In4 N8 Sc1 Y3 [No. 8], titanium dopant on an indium site (site 3 of 4), 1 in 8 by DFT-r2SCAN => cell length a 21.75 angstrom, b 3.344 angstrom, unit-cell edge length c 5.773 angstrom, mean dopant-site bond length (CN = 6) 2.251 angstrom, relative change in volume per atom -1.241 %
As4 Nb5 [No. 87], tantalum dopant on a niobium site (12-fold site), 1 in 15 by DFT-r2SCAN => cell length a 9.894 angstrom, unit-cell edge length c 3.468 angstrom, mean dopant-site bond length (CN = 12) 2.872 angstrom, relative change in volume per atom -0.044 %
Ir2 Ru1 Si2 [No. 164], gold dopant on an iridium site, 1 in 12 by DFT-r2SCAN => cell length a 3.972 angstrom, unit-cell edge length c 5.158 angstrom, mean dopant-site bond length (CN = 11) 2.726 angstrom, relative change in volume per atom 0.761 %
Y6Cu2ZnAg3 [I4mm] by DFT-r2SCAN (remark: doubtful: the k-mesh, or the interpolation on it, may be too coarse) => cell length a 5.023 angstrom, unit-cell edge length c 21.50 angstrom
hexagonal-diamond Ge [P63/mmc], Li substituting for Ge, 3.12% Li by DFT-r2SCAN => cell length a 3.984 angstrom, unit-cell edge length c 6.653 angstrom, mean dopant-site bond length (CN = 4) 2.459 angstrom, relative change in volume per atom 0.300 %
LaPdIn4 [Cmcm] by DFT-r2SCAN => cell length a 4.598 angstrom, b 17.07 angstrom, unit-cell edge length c 7.375 angstrom, D$_{calc}$ 8.086 g/cm^3, mean distance to the closest neighbouring atom 2.850 angstrom, shortest interatomic distance 2.652 angstrom; vs experiment: a = 4.546, b = 16.921, c = 7.31 Å (single crystal, single-crystal X-ray diffraction, on the paper's own axes)
NiCuTe, (001) film, about 12 Å thick (on the ordered crystal's own axes) by DFT-PBEsol => cell length a 4.016 angstrom, mean distance to the closest neighbouring atom 2.518 angstrom, thickness between the outermost atoms 9.172 angstrom
Mo1 N3 Ta2 [No. 187], phosphorus dopant on a nitrogen site (next to 6 Ta), 1 in 12 by DFT-r2SCAN => cell length a 2.965 angstrom, unit-cell edge length c 8.662 angstrom, mean dopant-site bond length (CN = 6) 2.341 angstrom, relative change in volume per atom 4.070 %